crystal  symmetry  experiment  theory  mean atomic volume [A^3/atom]
Li4Cr3V3O12  P-1  -  r²SCAN+U  9.6
CsErTa6Cl18  P-31c  -  r²SCAN+rVV10  24.0
Ag3RuCl2F6  C2/m, no. 12  -  DFT (r2SCAN)  17.2
PtTiS4  P2/m, no. 10  -  r²SCAN+rVV10  19.3
CsNa2BSeS2  Pmmn, no. 59  -  r²SCAN+rVV10  25.7
C6H6CdN4O4  P-1  volume 10.62 Å³/atom (223 K, diffraction)  r²SCAN+rVV10  10.5
Sr4RhTi3O12  C2/m, no. 12  -  DFT (r2SCAN)  11.9
C4H4N2S2  P2_1/c, no. 14  volume 12.24 Å³/atom (100 K, diffraction)  r²SCAN+rVV10  12.1
Sc3CoIn3Ge2  P-62m  -  DFT (r2SCAN)  19.3
Mg16Al13  Cm, no. 8  -  DFT (r2SCAN)  19.5
Sc2HfCo  Cmcm, no. 63  -  DFT (r2SCAN)  19.8
La3U2O10  P1  -  r²SCAN+U  14.2
Rb2PbBe2F8  R-3m  -  DFT (r2SCAN)  14.4
Ca3Au  Cmcm, no. 63  Ca3Au (Pnma): volume 33.03 Å³/atom (diffraction)  DFT (r2SCAN)  33.0
Y4ScZn  P4/mmm  -  DFT (r2SCAN)  28.5
LaMg4Pt2  P42/mnm  -  DFT (r2SCAN)  20.9